DFT results

Q: What does r2SCAN+rVV10 give for MoTe2 (R-3m)?
A: The volume is 26.0 Å³/atom.
In experiments on MoTe2 (P63/mmc), the volume is 24.96 Å³/atom (diffraction).

Task: estimate the phonons alone in r2SCAN, at 300 K result for SrCoSiH (P4/nmm) (spin-orbit: if heavy).
Answer: phonon-limited resistivity at 300 K in r2SCAN, with any correction for spin-orbit coupling 28.76 μΩ cm and mean free path of electrons at 300 K in r2SCAN, with any correction for spin-orbit coupling 11.6 nm

Q: What does r²SCAN give for ThPt₁₅In₂Sn₂ (P4/mmm) (elements: In and Sn)?
A: The energy of the cheapest swap of In and Sn is 0.02 eV.

Task: estimate the r²SCAN result for La₃AuIn₂ (P3̄m1).
Answer: volume 29.7 Å³/atom

Task: estimate the r²SCAN result for Sr₂AlRhO₆ (Cm).
Answer: volume 11.8 Å³/atom

Task: estimate the r²SCAN result for half-Heusler HfCoSb.
Answer: volume 18.3 Å³/atom

Q: What does r²SCAN give for Mn₃Ge (Cmcm) (remark: the magnetic order is undecided)?
A: The largest atomic moment is 3.76 μB, the magnetisation is 0.00 T and the size of the spin polarisation at Fermi level is 0.00 %.
When Mn3Ge (D0_22, I4/mmm) is measured, the saturation magnetisation is 0.09 T (298 K). When Mn3Ge (P63/mmc) is measured, the ordered moment is 2.5 μB (for Mn, roughly, at 100 K, by neutron diffraction, on a powder).

Task: estimate the r²SCAN result for KF (P63/mmc).
Answer: volume 18.7 Å³/atom
When KF (Fm-3m) is measured, the volume is 19.11 Å³/atom (diffraction).

Q: What does r²SCAN give for MgAl₃Si₄ (Im3̄m)?
A: The ratio of the second-greatest to the greatest of the three principal plasma energies is 1, the share of sunlight that a flat surface absorbs is 7 %, the transmittance of daylight through a film 10 nm thick is 7 %, the plasmonic quality −ε1/ε2 at 300 nm is 5.27, the reflectance at 300 nm is 91 % and the contrast of the reflectance between polarisations at 300 nm is 0 points.

Q: What does Boltzmann equation in the hybrid HSE06 give for B4As3P (I-42m)?
A: The ratio of the best direction's lattice thermal conductivity to the worst's at 300 K by the Boltzmann equation in HSE06 is 1.43, the lattice thermal conductivity in its worst direction at 300 K by the Boltzmann equation in HSE06 is 253.10 W/(m K), the mean width of the phonons, as a share of their frequency, at 300 K by the Boltzmann equation in HSE06 is 0.10 % and the mean lattice thermal conductivity in HSE06 at 300 K is 325.5 W/(m K).

Q: What does r²SCAN give for the (421) surface of ZrNb₇ (P4/mmm)?
A: The surface energy is 2.33 J/m2.

Task: estimate the phonons at Γ and the response to a field (r2SCAN+rVV10) result for PbPtSe₃ (R3̄).
Answer: static permittivity, as AMSET was given it 25.7 and polar phonon's effective energy 13 meV